Simulation summary

DFT (LDA) gives silicon(IV) sulfide (SiS2) (P21/c) a V/N of 21.5 Å3/atom. As measured, SiS2 (I-42d) has a volume of 21.34 Å³/atom (diffraction).
DFT (LDA) gives Cu3CdZn2O6 (P3m1) a net spin moment of 0.00 μB per atom.
evGW@r2SCAN gives AlBiSbInO6 (R3) (under 2 GPa) a calculated band gap of 4.58 eV.
PET-MAD-S 1.6 (machine-learned potential) gives Rb2LaScS4 (P-3m1) a V/N of 27.5 Å3/atom.